Computed values

When TiRh3 (space group Pm-3m) is calculated with PBEsol, the ρ is 10.80 g cm⁻³, the avg. NN distance r$_{NN}$ is 2.686 angstrom, the unit-cell edge length a is 3.799 angstrom and the Ti-site bond length averaged over the 12 nearest neighbours is 2.686 angstrom. In experiments on it, the density is 10.51 g/cm³ and a = 3.823 Å (73 to 80 at% Rh, annealed 1500 C). We ran PET-MAD-S 1.6 (machine-learned potential) on NbMo3 (space group Cmmm) and found that its lowest zone-centre optic mode frequency (negative when imaginary) is 97.27 1/cm. We ran PBEsol on PtCu2 (space group P-3m1) and found that its electron-phonon resistivity at 300 K is 3 μΩ cm. When rock-salt SrTe (space group Fm-3m) is calculated with rev-vdW-DF2, the ν (Hill average) is 0.238, the longitudinal sound speed in the polycrystalline material is 3.645 km/s, the polycrystalline shear wave velocity is 2.138 km/s and the θ$_{D}$ from elastic constants is 211.0 K. We ran r²SCAN on NbZrRuC (space group P-6m2) and found that its volume per atom is 15 Å³ per atom. When fluorite-type PtAl$_{2}$ (space group Fm-3m, no. 225) (+1.6% biaxial strain in the (110) plane) is calculated with EAM (force field), the volume per atom is 17 Å³ per atom. When unstrained PtAl2 (Fm-3m) is measured, the volume is 17.20 Å³/atom (diffraction). When cubic SiB$_{6}$ is calculated with r²SCAN, the ρ is 2.192 g cm⁻³, the avg. NN distance r$_{NN}$ is 1.852 angstrom, the unit-cell edge length a is 4.130 angstrom and the Si-site bond length averaged over the 24 nearest neighbours is 3.035 angstrom. Measurements on it find a = 4.13 Å (diffraction). Measurements on SiB6 (Pnnm) find a density of 2.43 g/cm³ (theoretical density). When TlBiS$_{2}$ (space group R-3m, no. 166) (at 6 GPa) is calculated with LDA, the volume per atom is 23 Å³ per atom. In experiments on TlBiS2 (R-3m) at ambient pressure, the volume is 26.59 Å³/atom (295 K, diffraction).